Simulation summary

formula & symmetry & case & measured & functional & remark & theoretical electronic band gap [eV] \\
\hline
RuNiAl & P3m1 & - & - & vdW-DF-cx & - & 0.0 \\
Rb2MgBr2Cl2 & I4/mmm & on the lattice of Cs2MgBr2Cl2 & - & optB88-vdW & - & 3.9 \\
SrAg₂Ga₃ & P6/mmm & - & - & MS0 & - & 0.0 \\
Pu₂O₂Se & P3̄m1 & - & - & TASK & doubtful & 0.0 \\
Hf₅Zn₃ & P4/mmm & - & - & DFT (LDA) & - & 0.0 \\
ZrTiPd2Cu2Al2 & P-4m2 & - & - & DFT-HSE06 & - & 0.0 \\
digallium trisulfide & R3̄m & - & Ga2S3 (Cc): band gap 3.4 eV & DFT (LDA) & doubtful: the gap is so narrow that the bands may be crossed or inverted & 0.1 \\
ordered Sn₀.₅Ge₀.₅Pb₂ & P3̄m1 & - & - & DFT-HSE06 & - & 0.0 \\
TaW₂Re₄ & I4mm & - & - & DFT-HSE06 & - & 0.0 \\
MoPt₅ & P4/mmm & same cell size and shape as CrPt₅ & - & MS1 & - & 0.0 \\
TeI4 & I41/amd & +2.4% biaxial strain in the (001) plane, other dimensions held & - & HSEsol & doubtful: the step to a band edge, which was taken from another method's bands, may not hold here & 2.6 \\
NiPt₃O₈ & P3̄m1 & - & - & DFT-HSE06 & - & 2.0 \\
Ag3AuSe2 & R32 & - & Ag3AuSe2 (I4132): band gap 0.9 eV (powder, diffuse reflectance) & DFT (LDA) & - & 0.0 \\
Hf₃Ni₄ & I4/mmm & same cell size and shape as Ti₃Ni₄ & - & DFT-HSE06 & - & 0.0 \\
Ca3Cd2As4 & C2/m & - & - & DFT-PBEsol & - & 0.0 \\
Co₃SiGe₂ & P3̄m1 & - & - & WC & - & 0.0 \\
C₁₀H₁₂N₂ & Cc & 1.5 GPa & - & r2SCAN+D3(BJ) & - & 2.8 \\
Mg4Zn4S7Se & P3m1 & +3% biaxial strain in the (10-10) plane, other dimensions held & - & DD-RSH-CAM & - & 3.4 \\
Au6Al & R-3 & at 20 GPa & - & optB86b-vdW & - & 0.0 \\
Ba₂LaCoO₆ & Fm3̄m & +2% biaxial strain in (001), no Poisson relaxation & - & DFT-r2SCAN & - & 0.0 \\
Au₂Ag₃ & P2/m & - & - & DFT-r2SCAN & - & 0.0 \\
MgSc₂SiO₆ & R3̄ & - & - & MN12-SX & - & 6.7 \\
MoSi₃C₄ & Pmm2 & ordered Pm structure & - & DFT-HSE06 & - & 0.0 \\
RbInI₄O₁₂ & C2 & - & - & M06-HF & - & 11.1 \\
In₇P₄As₃ & R3m & ordered R3m structure with 14% unlike-atom pairs & - & revPBE0 & - & 1.5 \\
graphite (carbon) & P6₃/mmc & - & band gap 0.0 eV (graphite, 0 K) & DFT-HSE06 & - & 0.0 \\
NbCoCu₄ & F4̄3m & (001) in-plane biaxial strain of +3% & - & DFT-PBEsol & - & 0.0 \\
NiSiS & Pca2₁ & - & - & M06-HF & - & 5.3 \\
β-divanadium pentoxide & - & [010] axis strained uniaxially by +1% & unstrained V2O5 (Pmmn): band gap 2.3 eV & HSE06+D3(BJ) & - & 2.8 \\
ordered InGa₀.₅Al₀.₅O₃ & Cm & (010) in-plane biaxial strain of +1% & - & PBE0@PBE & - & 4.0 \\
ordered PbSe₀.₇₅Te₀.₂₅ & R3m & - & - & GW (G0W0@r2SCAN) & - & 1.1 \\
SrCrO₂ & P4/mmm & (100) in-plane biaxial strain of +1% & - & DFT-HSE06 & - & 2.0 \\